## SnSiO4 (No. 3), pressure: 1.5 GPa
HSE06@PBE results
theoretical band gap: 4.0 eV

## palladium thiophosphate (No. 164)
PBE+D3(BJ) results
theoretical band gap: 1.4 eV
measured: band gap = 2.0 eV (trigonal layered kagome, single crystal, optical transmittance)

## HgCdSe2 (No. 156), biaxial ε∥ = -0.5%, (0001) plane
DFT-PBEsol results
theoretical band gap: 0.0 eV

## filled skutterudite Fe4LaSb12
PW91 results
theoretical band gap: 0.0 eV
measured: band gap = 0 eV (a metal, no gap)

## Mg2Pt (No. 225), in the PtIn2 lattice
revPBE results
theoretical band gap: 0.0 eV

## AlGaLu2O6 (No. 146)
PBE0@PBE results
theoretical band gap: 6.5 eV

## AlScN2 (No. 123), in the ScGaN2 lattice
DFT-PBE results
theoretical band gap: 0.8 eV

## CsCl-type cobalt monosilicide, in the CoAl lattice
MS2 results
theoretical band gap: 0.0 eV

## Y2ScInN4 (P2/m), -1.6% biaxial strain in the (001) plane
DFT (LDA) results
theoretical band gap: 0.6 eV

## potassium cadmium fluoride (No. 221), in the KMnF3 lattice
HSEsol results
theoretical band gap: 5.0 eV

## 3R-MoS2 (R3m), at 0.5 GPa
GW (G0W0@PBE) results
theoretical band gap: 1.1 eV

## α-quartz germanium dioxide
DFT-HSE06 results
theoretical band gap: 5.1 eV
measured: band gap = 6.6 eV (hexagonal, quartz type)

## iron selenide (No. 129), -1.5% biaxial strain in (001), no Poisson relaxation
rev-vdW-DF2 results
remark: doubtful
theoretical band gap: 0.0 eV

## 1T-hafnium diselenide, biaxial ε∥ = +1%, (0001) plane
DFT (LDA) results
remark: doubtful: the gap is so narrow that the bands may be crossed or inverted
theoretical band gap: 0.1 eV
measured: HfSe2 (P-3m1): band gap = 1.13 eV (n-type)

## Mo3WSe8 (No. 25), biaxial ε∥ = +1.5%, (010) plane
DFT (LDA) results
theoretical band gap: 0.8 eV

## CsInCl4 (P42/nmc)
DFT-HSE06 results
theoretical band gap: 5.3 eV

## demicheleite-(Cl) (bismuth sulfochloride), pressure: 1.5 GPa
DFT (LDA) results
theoretical band gap: 1.6 eV
measured: BiSCl (Pnma) at ambient pressure: band gap = 1.89 eV (experimental value quoted from Springer Materials)

## Na2KCrF6 (Fm-3m)
DFT-PBE results
theoretical band gap: 2.2 eV

## cubic VPbO3, pressure: 12 GPa
PBE+U results
theoretical band gap: 0.0 eV

## AlGaIn4P6 (No. 8), applied [001]–[010] shear of +2.25%
HSE06@PBE results
theoretical band gap: 1.7 eV

## calcite-type aluminum orthoborate, biaxial ε∥ = +3%, (0001) plane
HSE06@PBE results
theoretical band gap: 7.8 eV

## CdCa2Ge (No. 69), +2% [001] uniaxial strain
LAK results
theoretical band gap: 0.0 eV

## ScInAl2N4 (P3m1), -3% biaxial strain in the (10-10) plane, other dimensions held
DFT-PBEsol results
theoretical band gap: 1.7 eV

## ZrAl2MgO6 (No. 155), pressure: 1.5 GPa
DFT-PBEsol results
theoretical band gap: 3.7 eV